formula & space group & system & functional & remark & volume [Å³ per atom] & measured \\
\hline
monoclinic AuMnS$_2$ & P2/c, No. 13 & - & PET-OMat-S (machine-learned potential) & - & 17.6 & - \\
monoclinic CaNiPt$_3$S$_5$O$_3$ & Cm, No. 8 & - & r²SCAN & not the ground state & 18.8 & - \\
K2Sb2SSe3 & P1 & at 2 GPa & r²SCAN & - & 29.4 & - \\
ordered inverse spinel zinc orthotitanate & - & - & GGA-PBEsol & - & 10.8 & volume 10.81 Å³/atom (diffraction) \\
tetragonal Nb$_2$MnFeIr$_2$Al$_2$ & P$\bar{4}$m2, No. 115 & (001)-plane biaxial strain: -0.75% & GGA-PBEsol & - & 13.8 & - \\
L12 TiPd$_3$ & - & (111)-plane biaxial strain: +2.4% & MEAM (force field) & - & 15.3 & unstrained TiPd3 (Pm-3m): volume 13.94 Å³/atom (diffraction) \\
tetragonal K$_2$Ni$_2$O$_3$ & P4$_3$2$_1$2, No. 96 & - & PBE+U & - & 15.2 & - \\
trigonal Mn$_5$W$_4$ & P$\bar{3}$m1, No. 164 & - & GGA-PBEsol & - & 13.0 & - \\
hexagonal Nb$_3$MoN$_4$ & P$\bar{6}$m2, No. 187 & (0001)-plane biaxial strain: +1.5% & rev-vdW-DF2 & - & 10.7 & - \\
Nb1 Ni4 Ru2 Si10 W1 & C2 & - & GGA-PBEsol & - & 14.2 & - \\
orthorhombic zinc metavanadate & Amm2, No. 38 & - & HSE & - & 15.0 & ZnV2O6 (C2): volume 11.07 Å³/atom (diffraction) \\
monoclinic Ba$_2$InSnP & P2$_1$/m, No. 11 & - & GGA-PBEsol & - & 32.5 & - \\
trigonal CrV$_2$MoN$_4$ & P$\bar{3}$m1, No. 164 & P$\bar{3}$m1 ordering, 18% unlike pairs & GGA-PBEsol & - & 8.6 & - \\
cubic W$_2$CrMn & Fm$\bar{3}$m, No. 225 & - & HSE & - & 13.3 & - \\
Sc2CrAuC & Cmmm & spins 120° spiral & r²SCAN & doubtful & 16.1 & - \\
AuSnBi & Fddd & - & PET-OMat-S (machine-learned potential) & - & 25.9 & - \\
CsLiTeBr4Cl2 & C2 & at 2 GPa & HSE & - & 32.9 & - \\
rhombohedral InGa$_3$BAs$_5$ & R3m, No. 160 & - & GGA-PBEsol & - & 21.9 & - \\
orthorhombic C$_4$H$_{10}$N$_2$O$_4$ & P2$_1$2$_1$2$_1$, No. 19 & (001)-plane biaxial strain: -1.5% & HSE06+D3 & - & 7.7 & unstrained C4H10N2O4 (P212121): volume 8.11 Å³/atom (diffraction) \\
Ba2SrMgS4 & P2/m & - & GGA-PBEsol & - & 26.7 & - \\
triclinic ZnCu$_2$Al$_2$Se$_6$ & P1, No. 1 & - & r²SCAN & - & 22.9 & - \\
cubic Fe$_3$CoN$_4$ & P$\bar{4}$3m, No. 215 & (001)-plane biaxial strain: +1.5% & GGA-PBEsol & - & 9.3 & - \\
Nb15Sn & Pm-3m & - & MACE-MPA-0 (machine-learned potential) & - & 18.4 & - \\
trigonal Ga$_2$B$_4$N$_3$P$_3$ & P3m1, No. 156 & - & GAM & - & 11.7 & - \\
trigonal Li$_9$Mg$_2$CoO$_3$ & P$\bar{3}$m1, No. 164 & - & r²SCAN & doubtful: the run may have ended in a false, metastable or unconverged electronic or spin state & 13.0 & - \\
cubic BaCuTiH$_6$ & F$\bar{4}$3m, No. 216 & uniaxially strained by +1% along [111] & PET-OMat-S (machine-learned potential) & - & 12.8 & - \\
orthorhombic LaCuAg$_3$Si$_2$ & Amm2, No. 38 & - & r²SCAN & - & 18.2 & - \\
trigonal Sn$_6$CO$_2$ & P$\bar{3}$1m, No. 162 & - & r2SCAN+rVV10 & - & 19.9 & - \\
K3TeO3F3 & R3 & +1.5% biaxial strain in the (0001) plane & r²SCAN & - & 17.3 & - \\
monoclinic C$_{18}$H$_{10}$F$_2$N$_2$O$_4$ & P2$_1$/c, No. 14 & - & r2SCAN+D3(BJ) & - & 9.6 & volume 10.41 Å³/atom (293 K, diffraction) \\
Sr2LaTaO6 & C2/m & -1% biaxial strain in the (001) plane & MACE-MPA-0 (machine-learned potential) & - & 15.4 & - \\
rhombohedral YCoF$_6$ & R$\bar{3}$, No. 148 & - & r²SCAN & - & 14.3 & - \\